Task: estimate the PBE result for w-BN (-1.6% uniaxial strain along [11-20]).
Answer: E(ε) − E(0) 4.503 meV atom⁻¹ and longitudinal stress in uniaxial tension (+) or compression (−) -15.17 GPa

Q: What does LDA give for bcc V?
A: The atomic volume is 12.7 Å3/atom.
As measured, V (Im-3m) has a volume of 13.85 Å³/atom (300 K, diffraction).